The (001) surface of rutile SnO2 [P42/mnm] (4.8 Å film) was studied in DFT (r2SCAN), where its mean nearest-neighbor separation equals 1.968 Å, its slab thickness between the outermost nuclei equals 3.369 Å and its minimum interatomic distance equals 1.954 Å.
SnPb3Se4 [Pm-3m] was studied in SCAN (remark: doubtful: it includes the strain energy of another functional's geometry), where its mixing energy relative to PbSe and SnSe in the Fm3̄m structure equals 4.537 meV/atom.
The (110) surface plane of chalcopyrite silver gallium ditelluride (6.7 Å thick) was studied in DFT (PBEsol), where its E_vac − E_VBM equals 5.26 eV.
The Ti_{Sc} defect in thortveitite (scandium pyrosilicate) (sublattice concentration 1/10) was studied in MACE-MPA-0 (machine-learned potential), where its ΔE_sub equals 1.69 eV.
Within DFT (PBE), the La_{Ba} defect (site 3 of 3) in Ba₄Nb₂O₉ [No. 176] (sublattice concentration 1/8) is found to have a computed maximum bandgap in the neighbourhood of the Fermi energy of 3.403 eV and a computed E_gap (HOMO-LUMO) of 0.000 eV.
Within optB88-vdW, the Va_{O}⁰ defect in NaOH (caustic soda) [No. 57] (24-atom simulation cell, with respect to the elemental phases) (remark: doubtful: it includes the strain energy of another functional's geometry) is found to have a formation energy E_f of 3.98 eV.
A 2D sheet of SnSSe [No. 12] (1 ML) was studied in PBE+D3(BJ), where its cleavage energy equals 0.34 J m-2.
In experiments on KF (Fm-3m), the band gap is 10.9 eV. Within r2SCAN+D3(BJ)-ATM, KF (potassium fluoride) [No. 225] is found to have a computed VBM–CBM gap of 6.99 eV.
Al₂Ru [No. 225] was studied in DFT (LDA), where its volume per atom equals 16.0 A^3/atom.
Within DFT (PBE), the Ge_{Sb} defect in Hf₆NiSb₂ [No. 157] (sublattice concentration 1/6) is found to have a cell parameter a of 7.689 Å, a lattice constant c of 3.609 Å, an average nearest-neighbor distance at the 9-coordinate dopant site of 2.908 Å and a relative change in volume per atom of -1.227 %.
In the lab, Ti (P63/mmc) shows a mean surface energy of 1.7 J/m². The (101̄0) surface plane of omega-titanium (6.6 Å thick) was studied in DFT (PBEsol) (remark: doubtful: it includes the strain energy of another functional's geometry), where its surface formation energy equals 2.64 J m-2.
The (112̄0) surface plane of ordered In₀.₅Al₀.₅P₀.₅As₀.₅ [No. 160] (6.2 Å thick) was studied in hybrid DFT (HSE06), where its E_vac − E_VBM equals 5.68 eV.
The (112̄0) surface plane of ordered Al₀.₅Ga₀.₅N [No. 156] (4.8 Å thick) was studied in DFT (PBE), where its surface formation energy equals 2.00 J m-2.
The (110) surface plane of chalcopyrite zinc germanium diarsenide (8.1 Å thick) was studied in optB86b-vdW (remark: doubtful: it includes the strain energy of another functional's geometry), where its surface formation energy equals 0.76 J m-2.
Within DFT (PBE), the Hᵢ⁰ defect in Si₄CGe₃ [No. 38] (supercell of 32 atoms) (remark: doubtful: the average over energy may be far from the value at the Fermi level itself, and can even change the other way) is found to have a density of states within about 0.4 eV of the Fermi energy of 0.141 states/eV per atom.
The In_{Si} defect in zinc blende Si₀.₅Ge₀.₅ (sublattice concentration 1/27) was studied in DFT (PBEsol), where its ΔE_sub equals 0.99 eV.
HfZrO4 [Cmmm] was studied in WC (remark: doubtful: it includes the strain energy of another functional's geometry), where its formation energy from the elements equals -3.59 eV atom⁻¹.
The (010) surface plane of AgInSn [No. 8] (6.4 Å thick) was studied in DFT (PBE), where its surface formation energy equals 0.44 J m-2.
Within PBE0@PBE, ordered Mg₀.₁₂₅Zn₀.₈₇₅S [No. 156] is found to have a computed VBM–CBM gap of 4.09 eV.
Measurements on bulk ZnO (P63mc) find a band gap of 3.2 eV (bulk). Within HSE06@PBE, the (101̄0) surface plane of wurtzite zinc monoxide (8.4 Å thick) is found to have a computed VBM–CBM gap of 2.68 eV.
Within BLYP, the (112̄0) surface plane of O3-type sodium thiochromite [No. 166] (7.1 Å thick) is found to have a CBM depth below vacuum of 3.58 eV.
Within rSCAN, the Va_{Ge}⁰ defect (site 2 of 2) in a sheet of GeAsSe (supercell of 24 atoms) is found to have an E_vac − E_VBM of 5.38 eV.
Within DFT (LDA), a (100) film of RbC2N3 (about 9 Å thick) is found to have an E_vac − E_VBM of 6.50 eV.
Within PET-OMat-S (machine-learned potential), a neutral Fe vacancy in PtFe [C2/m] (32-atom cell, Fe-rich) is found to have a formation energy E_f of 1.29 eV.
Within DFT (LDA), the P_{Si} defect (site 6 of 8) in SnSi₂ [No. 8] (dopant: P, 12.5%) is found to have a density of states within about 0.4 eV of the Fermi energy of 0.169 states/eV per atom.
The (101̄0) surface plane of ordered Ge₀.₇₅Si₀.₂₅ [No. 186] (film thickness: 7.0 Å, termination: H) was studied in HSE06@PBE, where its CBM depth below vacuum equals 3.28 eV.
Ga₂SbBi [No. 122] was studied in DFT (r2SCAN) (remark: doubtful: it includes the strain energy of another functional's geometry), where its formation energy from the elements equals -0.12 eV atom⁻¹.
Within DFT (PBEsol), the (10-10) surface of TaNbC2 [P-3m1] (13.5 Å film) is found to have a mean nearest-neighbor separation of 2.208 Å, a slab thickness between the outermost nuclei of 12.01 Å and a minimum interatomic distance of 2.133 Å.
RbPb2AsBr2 [P-6m2] was studied in MACE-MPA-0 (machine-learned potential), where its formation energy from the elements equals -0.89 eV atom⁻¹.
CuPt-ordered InAlP2 [R3m] was studied in DFT (PBE), where its volume per atom equals 23.5 A^3/atom.
Within r2SCAN+rVV10, the Oᵢ⁰ defect in RuCo₅Al₆ [No. 123] (24-atom simulation cell, with respect to the elemental phases) (remark: doubtful: it includes the strain energy of another functional's geometry) is found to have a formation energy E_f of -0.73 eV.
The (001) surface plane of AgCu₆ [No. 12] (5.7 Å thick) was studied in DFT (r2SCAN), where its density of states within about 0.2 eV of the Fermi energy equals 0.305 states/eV per atom.